formula, space group, case, functional, atomic volume [Å3/atom], lab value
BaYPt4, F-43m, -, PBEsol, 19.3, -
Rb2AgTlF6, C2/m, [100] axis strained uniaxially by -1%, PET-OMAD-S (machine-learned potential), 17.9, -
Sn3Ge12Pb, P3m1, -1% uniaxial strain along [11-20], PET-OMat-S (machine-learned potential), 27.3, -
SbIn3S4Te2, Cm, [001] axis strained uniaxially by +0.8%, r²SCAN, 33.0, -
Zr3TiO8, P-43m, +2.4% biaxial strain in the (001) plane, PBEsol, 11.1, -
TiIrSi, Pnma, -0.5% uniaxial strain along [001], PBEsol, 14.3, -
In6GaSb7, R3, -, vdW-DF3-opt1, 34.0, -
La4IrSeS2, P2/m, -1.2% uniaxial strain along [001], r²SCAN, 26.9, -
B2 NiMn, Pm-3m, +0.5% isotropic strain within the (001) plane, LDA, 11.3, unstrained NiMn (Pm-3m): volume 13.23 Å³/atom (diffraction)
NbAs2, C2/m, C2 starting geometry, PBEsol, 17.7, "volume 18.01 Å³/atom (295 K, diffraction)"
Co3Mn2Pd2Ni, P-4m2, -, PBEsol, 12.1, -
Mn4HgS4Te, Cm, -, r²SCAN, 24.6, -
NbV4Ir, F-43m, -, optPBE-vdW, 14.4, -
BaSrPb, P4/nmm, -, HISS, 43.8, -
ZnInSbSe, R3m, -, rMS-RPBEl, 30.0, -
LiICl2, P63/mmc, at 0.5 GPa, r²SCAN, 26.4, -
half-Heusler YNiSb, -, -, AM05+U, 20.1, volume 20.96 Å³/atom (diffraction)
ordered CuBa0.5Sr0.25Ca0.25Bi, C2/m, -, SevenNet-0 (machine-learned potential), 29.0, -
Au5Ag4Sb, P3m1, at 8 GPa, SOGGA, 18.4, -
Zr5SnN8, F-43m, -, HSE06, 13.4, -
ScBN2, P3m1, -, PET-MAD-S 1.6 (machine-learned potential), 10.3, -
SiGe5O12, Cm, at 3 GPa, rigid-ion Morse (force field), 13.5, -
Sn3Ge3Se5Te, P4mm, -1.6% biaxial strain in the (001) plane, PET-OMat-S (machine-learned potential), 25.9, -
Ta4IrCu3, Pmmm, +0.75% uniaxial strain along [010], HISS+SOC, 15.1, -